First-principles data

MACE-MPA-0 (machine-learned potential) run on Co3NiSi2 (Pm, No. 6) finished: θ_D^el = 543.2 K
PBEsol run on tantalum monocarbide (P6_3mc, No. 186), neutral V_Ta (site 2 of 3), cell size N_atoms = 36 finished: density of states within about 0.4 eV of the Fermi energy = 0.412 states/eV per atom
PET-OMat-S (machine-learned potential) run on PdRuIrNiSi8 (P2/m) finished: Hill-averaged shear modulus G_H = 32.52 GPa, Young's modulus (Voigt–Reuss–Hill average) = 91.07 GPa, highest Γ-point phonon frequency of the simulation cell = 381.7 cm-1, excess enthalpy over a mechanical mixture of P2/m Ru2IrNiSi8 and P2/m Pd2IrNiSi8 = -10.09 meV/atom, isotropic Poisson ratio (VRH) = 0.400, isotropic aggregate V_P = 5.590 km/s
HSE06 run on Li4SiCPN3 (Amm2, No. 38) finished: calculated bandgap energy = 2.32 eV
MACE-MPA-0 (machine-learned potential) run on KRbAl2Ge2O8 (P3, No. 143) finished: highest Γ-point phonon frequency of the simulation cell = 963.8 cm-1
PBEsol run on fcc metallic lithium finished: unit cell dimension a = 4.335 angstrom, density = 0.566 g/cm^3, average nearest-neighbor distance ⟨d_NN⟩ = 3.066 angstrom, minimum atomic pair distance r_min = 3.066 angstrom; vs measured: a = 4.379 Å (β, fcc), density 0.5445 g/cm³ (ccp, 78 K)
PBE run on K5SrCaP3 (I-4m2, No. 119) finished: density = 2.082 g/cm^3, average nearest-neighbor distance ⟨d_NN⟩ = 3.278 angstrom, unit cell dimension a = 5.257 angstrom, c-axis length = 24.02 angstrom, average bond length from Ca to its 4 closest atoms = 3.028 angstrom, average bond length from Sr to its 4 closest atoms = 3.028 angstrom
r2SCAN run on CuBiOTe (P4/nmm, No. 129) (remark: doubtful: the gap is so narrow that the bands may be crossed or inverted) finished: calculated E_g^dir = 0.469 eV
r2SCAN run on zinc blende aluminium phosphide(110) slab, 7.7-Å-thick slab (remark: doubtful: it includes the strain energy of another functional's geometry) finished: surface energy per unit area = 1.04 J m-2
GW (G0W0@PBE) run on rock-salt KCl (Fm-3m) finished: calculated bandgap energy = 8.07 eV; vs measured: band gap 8.5 eV (NaCl structure, approximate value)
SevenNet-l3i5 (machine-learned potential) run on Ti3WTe6S2, sheet finished: enthalpy of mixing from the two-dimensional end members W2Te3S and Ti2Te3S of the same structure type = 24.78 meV/atom
PET-OMAD-S (machine-learned potential) run on ZrMoS3Te (P3m1, No. 156), neutral S_i, 24-atom supercell, referenced to the pure elements (remark: doubtful: it includes the strain energy of another functional's geometry) finished: ΔE_f = 0.86 eV
LDA run on Ga6P3As2Sb (P3m1, No. 156), S_As (site 1 of 2), 1 out of 6 finished: calculated width of the largest electronic gap close to E_F = 0.309 eV, calculated HOMO-LUMO gap = 0.000 eV
B3LYP run on cobalt diphosphide (P2_1/c, No. 14) finished: calculated bandgap energy = 1.43 eV; vs measured: band gap 0.34 eV (powder, temperature dependence of resistivity)
PBE run on In4NP2As (R3m), (11-20) surface, 8.2 Å film finished: surface energy per unit area = 0.37 J m-2
LDA run on Cu2O (Pn-3m), N substituting for O, 1 in 8 finished: energy of substitution = 2.49 eV